Calculated properties

Calculations on Nb4Gd3O3 (space group Pm) with r²SCAN (remark: the magnetic order is undecided) yield a maximum local magnetic moment of 7.66 Bohr magnetons, a μ0M of 0.25 T, an abs(P(EF)) of 4 % and a ferromagnetic stabilization energy relative to the lowest competing magnetic order of -4 meV per magnetic atom. Calculations on BeZnTe2 (space group Cmmm) with r²SCAN+rVV10 yield an average volume per atom of 26.5 Å³/atom. Calculations on ErHfZnSi2 (space group P4/nmm) with r²SCAN yield a density ρ of 8.20 g cm⁻³, an energy above the convex hull of competing phases of 246 meV/atom and a DOS at the Fermi level of 0.56 per eV per atom. Calculations on Ge3Sb16Se30 (space group P3m1) with r²SCAN+rVV10 yield a magnetization M of 0.00 μB per atom. With r²SCAN, we obtain for Fe6W2C (space group Cmmm) an average volume per atom of 12.0 Å³/atom. Calculations on alpha-germanium monotelluride with vdW-DF-cx yield an average volume per atom of 26.6 Å³/atom. In the lab, GeTe (Fm-3m) shows a volume of 27.16 Å³/atom (diffraction). Calculations on IrY2O5 (space group P-1) with r²SCAN yield a density ρ of 7.09 g cm⁻³, an energy above the convex hull of competing phases of 184 meV/atom and a cohesive energy per atom of 6.31 eV per atom. With HSE06, we obtain for NiCsO2 (space group I-42d) an average volume per atom of 17.6 Å³/atom. With r²SCAN, we obtain for CoFeTb2Si2 (space group Pmn21) (remark: 4f levels left out) a calculated energy gap of 0.00 eV. With PBEsol, we obtain for ZrV4As2 (space group P42/mnm) a magnetization M of 0.00 μB per atom. Calculations on Sn3O4 (tritin tetroxide) (space group P42/mbc) with r²SCAN+rVV10 yield a magnetization M of 0.00 μB per atom. With r²SCAN, we obtain for RuScAu2O6 (space group P-1) a maximum local magnetic moment of 1.38 Bohr magnetons, a μ0M of 0.01 T, an abs(P(EF)) of 24 % and a ferromagnetic stabilization energy relative to the lowest competing magnetic order of -35 meV per magnetic atom. Calculations on Pd2AgS3 (space group P-3m1) with r²SCAN yield an average volume per atom of 18.4 Å³/atom. Calculations on Co2As2O7 (space group C2) with r²SCAN+U yield a density ρ of 4.80 g cm⁻³ and an energy above the convex hull of competing phases of 21 meV/atom. With r²SCAN, we obtain for TaReOsAl (space group F-43m) a bulk modulus K of 276 GPa. Calculations on HfSe2S (space group P21/m) with HSE06 yield a calculated energy gap of 1.07 eV. With r²SCAN+rVV10, we obtain for the Cd3Tl2Te4 (001) surface (space group Ibam) a VBM depth below vacuum of 4.45 eV. With HSE06, we obtain for AgF2 (silver difluoride) (space group Pna21) a calculated energy gap of 2.54 eV. Experimentally, AgF2 (alpha-AgF2, Pbca) has a band gap of 2.2 eV (ceramic, spectroscopic ellipsometry). With r²SCAN, we obtain for FeTe2 (space group Pa-3) an average volume per atom of 24.7 Å³/atom. Experimentally, FeTe2 (Pnnm) has a volume of 21.44 Å³/atom (diffraction). With r²SCAN, we obtain for Er2LuC2 (space group P63/mmc) (remark: 4f moments left out) a magnetization M of 0.00 μB per atom. With r²SCAN, we obtain for Ir8Fe3Ge (space group P-62m) a maximum local magnetic moment of 3.04 Bohr magnetons, a μ0M of 0.00 T, an abs(P(EF)) of 0.00 % and a ferromagnetic stabilization energy relative to the lowest competing magnetic order of -7 meV per magnetic atom. With r²SCAN, we obtain for Hf5B2 (space group Cmc21) a formation energy per atom of -0.45 eV per atom. Calculations on the PdMgTe (100) surface (space group F-43m) (alternative termination) with r²SCAN+rVV10 yield an E_surf of 0.93 J m⁻². Calculations on Hf3S5 (space group C2/c) with r²SCAN+rVV10 yield a formation energy per atom of -1.76 eV per atom.